1. zinc telluride (ZnTe): GGA-PBEsol (remark: doubtful) low-frequency dielectric constant 12; vs experimental value: static permittivity 10.4 (cubic, 300 K)
2. cubic perovskite SnSrO3, uniaxial strain ε = +1% along [001]: rev-vdW-DF2 mean atomic volume 14 A^3/atom; vs experimental value: unstrained SnSrO3 (Pnma): volume 13.13 Å³/atom (diffraction)
3. Co-Pd-Sn compound Co3Pd4Sn4 (P3m1): SevenNet-0 (machine-learned potential) single-crystal elastic constant C44 12.78 GPa, isotropic Poisson ratio (VRH) 0.430, polycrystalline longitudinal sound velocity 3.983 km/s, speed of sound (shear waves, polycrystal) 1.399 km/s, elastic-constant Debye temperature T_D 185.3 K
4. polar orthorhombic HfO2 (Pca2_1): SevenNet-0 (machine-learned potential) G_VRH 101.2 GPa, E_Hill 259.9 GPa, isotropic Poisson ratio (VRH) 0.284, polycrystalline longitudinal sound velocity 5.689 km/s, speed of sound (shear waves, polycrystal) 3.124 km/s, elastic-constant Debye temperature T_D 462.9 K; vs experimental value: HfO2 (P21/c): shear modulus 109.2 GPa (powder, sonic resonance at room temperature), Debye temperature 484 K (polycrystal, from elastic constants, from sonic-resonance elastic moduli); HfO2 (monoclinic, P21/c): Young's modulus 240 GPa (298 K); HfO2 (phase not stated): Poisson's ratio 0.2
5. NbHfCN (P3m1): PET-OMat-S (machine-learned potential) (remark: without LO-TO splitting) highest-frequency Γ mode without LO–TO splitting 642 cm⁻¹
6. barium lanthanum tantalum oxide (Ba2LaTaO6) (C2/m): GGA-PBEsol mean atomic volume 16 A^3/atom
7. Li4GeSiSe6 (Cm): GGA-PBE calculated minimum direct band gap 1.782 eV
8. scandium indium nitride (Sc4InN5) (Immm), +1.6% (010) biaxial strain, out-of-plane dimension fixed: PET-OMat-S (machine-learned potential) E(ε) − E(0) 7.961 meV per atom, half-trace of the in-plane stress tensor (compression negative) 6.448 GPa
9. Rh3FeAsP2 (Pnma): GGA-PBE net spin moment 0.0 μB/atom
10. vanadium cobalt nickel silicide (V3Co2NiSi3) (P3m1), uniaxially strained by +1.6% along [1-100], zero transverse strain: MACE-MPA-0 (machine-learned potential) E(ε) − E(0) 2.072 meV per atom, uniaxial normal stress (compression negative) 2.993 GPa
11. TiSi3C4 (P3m1): RPBE+SOC calculated E_g 1.0 eV
12. Cu-Al compound Cu3Al (P4/mmm), uniaxial strain ε = -1.5% along [001]: GGA-PBE a-axis lattice constant 3.702 Å, c 3.689 Å, ρ 7.147 g cm⁻³, mean distance to the closest neighbouring atom 2.613 Å, shortest Al–neighbor distance in the first coordination shell 2.613 Å, longest center-to-vertex distance in the Al coordination polyhedron 2.618 Å
13. As2CO5 (Imm2): r²SCAN (remark: doubtful: it includes the strain energy of another functional's geometry) E_form -0.9 eV/atom
14. molybdenum telluride (MoTe2), 2D sheet: GGA-PBE work function 4.5 eV
15. ZnSiN2 (R3m), biaxially strained by -2.4% in the (0001) plane: DFT-LDA lowest optical phonon frequency at Γ (imaginary shown as negative) 156.6 cm⁻¹
16. ScCu2GaO4 (P-3m1), +1.5% biaxial strain in the (0001) plane: GGA-PBE lowest optical phonon frequency at Γ (imaginary shown as negative) 51.47 cm⁻¹